First-principles data

HSE06 hybrid DFT run on distrontium cuprate in Immm, substitutional P impurity at the Cu site, 1/5 substitution finished: D(E) averaged from about 0.4 eV below to about 0.4 eV above E_F = 0.096 states/eV per atom
DFT (PBEsol) run on Co4PdNi in P3m1 finished: volume = 11.2 Å^3/atom
HISS run on KNaZnSe₂, (001) film, approximately 8 Å thick, indexed in the ordered unit cell, with O on the outermost Se sites finished: computed smallest valence-to-conduction band gap at the same k-point = 3.128 eV
DFT (PBEsol) run on zircon-type ScVO4 in I41/amd, Sb substituting for Sc, 1 in 6 finished: computed largest energy gap near the Fermi level = 1.458 eV, computed energy gap between occupied and unoccupied states = 1.458 eV [expt.: undoped ScVO4 (I41/amd): optical gap 3.49 eV (77 K, lowest band of the luminescence excitation spectrum)]
DD-RSH-CAM run on orthorhombic lanthanum indate, substitutional Re impurity at the In site, 1/8 substitution (remark: doubtful: differences from other cells or methods may come from unequal k-meshes, smearings or other settings) finished: maximum atom-resolved spin moment = 1.279 Bohr magnetons
r2SCAN meta-GGA run on K₂NaRhF₆ (110) surface in Fm-3m, thickness t = 11.8 Å finished: computed E_g = 2.13 eV
r2SCAN meta-GGA run on CaHfCu₄Al₂ in P-6m2, substitutional Mo impurity at the Hf site, 1/4 substitution finished: cell parameter a = 4.218 Å, length of lattice vector c = 8.438 Å, mean dopant–neighbour distance over the 14 closest atoms = 2.800 Å, relative variation of the volume per atom = -1.395 %
DD-RSH-CAM run on CsFeMo2O8 in P-3, neutral Fe-on-Mo antisite, 36-atom cell (remark: not the ground state) finished: computed largest energy gap near the Fermi level = 4.135 eV, computed energy gap between occupied and unoccupied states = 4.135 eV, net spin magnetization integrated over the cell = 17 Bohr magnetons, maximum atom-resolved spin moment = 4.421 Bohr magnetons
r2SCAN meta-GGA run on Cd2Zn5S6Te in R3m, neutral S vacancy (site 2 of 6), 42-atom cell finished: average outward displacement of the defect's nearest neighbors = -0.182 Å, maximum host-atom displacement = 0.638 Å
DFT (PBEsol) run on Ir₈Ni₃ (001) surface in C2/m, thickness t = 9.3 Å finished: D(E) averaged from about 0.2 eV below to about 0.2 eV above E_F = 1.698 states/eV per atom
DFT (PBEsol) run on Y3LuSc4In2N10 in C2 finished: volume = 12.6 Å^3/atom
M08-SO run on ScIn₃N₄ in R3m finished: computed largest energy gap near the Fermi level = 3.443 eV, computed energy gap between occupied and unoccupied states = 3.443 eV
OFR2 run on MgPt2Ga in P63/mmc, neutral Pt interstitial, 32-atom cell finished: D(E) averaged from about 0.4 eV below to about 0.4 eV above E_F = 0.362 states/eV per atom
PBEsol+DMFT run on CoIr3 in Pm-3m finished: largest persistent d-electron local moment in the paramagnet = 0.406 Bohr magnetons, max. d-shell μ_inst = 1.537 Bohr magnetons, quasi-particle mass in units of the bare band mass = 1.219
DD-r²SCANH run on MgC2 in P42/mnm, Ru substituting for Mg, 25% Ru (remark: doubtful: the moment doesn't fit the electron count, so bands are partly filled on this k-mesh) finished: computed largest energy gap near the Fermi level = 0.203 eV, computed energy gap between occupied and unoccupied states = 0.000 eV, net spin magnetization integrated over the cell = 0.667 Bohr magnetons, maximum atom-resolved spin moment = 0.708 Bohr magnetons
r²SCAN+rVV10 run on Cu3Au-type Pt₃In finished: D(E) averaged from about 0.4 eV below to about 0.4 eV above E_F = 0.642 states/eV per atom